With r2SCAN+U+rVV10, we obtain for Cu19O10 (space group P2/m, #10) an atomic volume of 12.6 A^3/atom.
With r2SCAN, we obtain for Cd3Al7B12 (space group P31m, #157) an atomic volume of 11.3 A^3/atom.
Calculations on Lu2BiO2 (space group I4/mmm, #139) with r2SCAN+rVV10 yield an atomic volume of 18.7 A^3/atom.
In the lab, ZnAl2O4 (Fd-3m) shows a volume of 9.46 Å³/atom (diffraction). Calculations on gahnite (ZnAl2O4) with r2SCAN+rVV10 yield an atomic volume of 9.4 A^3/atom.